DFT results

crystal	space group	system	experimental value	functional	remark	result
orthorhombic titanium monosilicide	Cmmm	-	-	DFT-LDA	-	volume per atom 13.8 Å³/atom
γ-zirconium monohydride	-	P = 3 GPa	ZrH (P42/mmc) at ambient pressure: volume = 13.01 Å³/atom (diffraction)	PET-OMat-S (machine-learned potential)	-	volume per atom 12.8 Å³/atom
rhombohedral Sr2Cl2BrI	R3m	(0001) plane strained biaxially by +1.2%	-	HSE06@PBE	-	calculated E_g^dir 5.255 eV
hexagonal tin nitride	P63	-	Sn3N4 (γ, spinel, Fd-3m): density = 7.42 g/cm³	GGA-PBEsol	-	density 5.904 g/cm3; avg. NN distance r_NN 2.029 Å; lattice parameter a 8.829 Å; c 3.434 Å; closest interatomic contact involving tin 2.024 Å
hexagonal silica	P6222	(0001) plane strained biaxially by +0.5%	unstrained SiO2 (P42/mnm): optical gap = 8.75 eV (single crystal, 290 K, optical absorption threshold)	GGA-PBEsol	-	calculated E_g^dir 5.733 eV
Cs2AlGaS4	C2	-	-	MS2	-	volume per atom 31.5 Å³/atom
tetragonal Na2SiBrI5	I4mm	-	-	B3LYP	-	calculated E_g^dir 1.381 eV
tetragonal Sr2TiNbO6	P4/mmm	+1.5% [100] uniaxial strain, lateral dimensions fixed	-	GGA-PBE	-	avg. NN distance r_NN 2.155 Å; smallest first-neighbour distance of strontium 2.745 Å; longest Sr–neighbour distance in the first coordination sphere 2.942 Å
Hf2Zr3C5	R-3m	-1.5% uniaxial strain along [1-100], other dimensions held	-	GGA-PBEsol	-	avg. NN distance r_NN 2.294 Å; smallest first-neighbour distance of carbon 2.286 Å; longest C–neighbour distance in the first coordination sphere 2.327 Å
monoclinic Ce3TiO8	C2/m	-	-	GGA-PBEsol	doubtful	average electron effective mass 4.28 m0
tetragonal gold(I) bromide	P42/ncm	(001) plane strained biaxially by +2.4%	-	PBE+D3	-	direction-averaged hole mass m_h (harmonic mean) 0.702 m0; strain energy E_s 3.529 meV/atom; avg. in-plane stress (+ = tension) 0.799 GPa
KYTi2O6	P4/mmm	-	-	GGA-PBE	doubtful	average electron effective mass 0.59 m0
monoclinic Sn3Ge2SiN8	Pm	(001) plane strained biaxially by -2%	-	r²SCAN	-	longest N–neighbour distance in the first coordination sphere 2.077 Å; (001) out-of-plane strain 1.905 %
orthorhombic SrCo2O3	Cmmm	(001)-layered antiferromagnetic order	-	PW91+U	doubtful: it includes the strain energy of another functional's geometry	E − E(FM start) 149.8 meV per Co atom
orthorhombic PtCo2Si6	Immm	-	-	SevenNet-l3i5 (machine-learned potential)	-	arithmetic mean of the Voigt and Reuss shear moduli 30.07 GPa; Hill-averaged Young's modulus 84.63 GPa
MgSnAs2	R3m	-1.5% uniaxial strain along [0001]	-	GGA-PBE	doubtful	D(E) averaged from about 0.2 eV below to about 0.2 eV above E_F 0.060 states/eV per atom
rhombohedral SrAl2HfO6	R32	-	-	revPBE	-	calculated energy gap 3.73 eV
rhombohedral silver	R-3m	uniaxial strain ∥ [1-100]: +1.5%	unstrained Ag (Fm-3m): volume = 17.06 Å³/atom (diffraction)	r²SCAN	-	volume per atom 17.4 Å³/atom
orthorhombic lithium sulfate	Fddd	-	-	GGA-PBEsol	-	average electron effective mass 0.62 m0
cubic NiV2	Fm-3m	-	-	RPBE	-	volume per atom 14.9 Å³/atom
trigonal MgCdSSe	P3m1	(10-10) plane strained biaxially by -2.4%	-	HSE06@PBE	-	calculated E_g^dir 2.206 eV
trigonal zinc germanium nitride	P3m1	(0001) plane strained biaxially by +0.75%	unstrained ZnGeN2 (orthorhombic, Pna21): band gap = 3.3 eV	HSE	-	calculated energy gap 0.45 eV
trigonal MgCd2ZnS4	P3m1	uniaxial strain ∥ [1-100]: +2%	-	mBJ	-	calculated energy gap 2.93 eV
RuFeAl2	P4/mmm	-	-	optB86b-vdW	doubtful	net magnetic moment μ 0.21 μB/atom
orthorhombic VTi3O8	C222	keeping the NbTi3O8 lattice	-	GGA-PBE	-	net magnetic moment μ 0.08 μB/atom
tetragonal Ga5AsSb4	I-4	-	-	GGA-PBEsol	-	volume per atom 27.3 Å³/atom
rhombohedral Zr5C2As3	R-3m	-	-	MACE-MPA-0 (machine-learned potential)	-	incompressibility 151 GPa
monoclinic CoNi2Cu	C2/m	(001) plane strained biaxially by +1%	-	EAM (force field)	-	volume per atom 11.3 Å³/atom
tetragonal Cd4SeTe3	P4/mmm	-	-	LAK	doubtful: it includes the strain energy of another functional's geometry	ΔH_f -0.41 eV/atom
tetragonal Pd5CdSe	P4/mmm	-	-	MACE-MPA-0 (machine-learned potential)	-	minimum optical phonon frequency ω_min at the Γ point (imaginary modes negative) 78.65 cm^-1
WSSe	-	nanosheet	-	MS2	-	calculated E_g^dir 1.825 eV
Rb2CoBi2	Cmcm	-	-	GGA-PBE	-	highest spin magnetic moment among all atomic sites 1.240 μ_B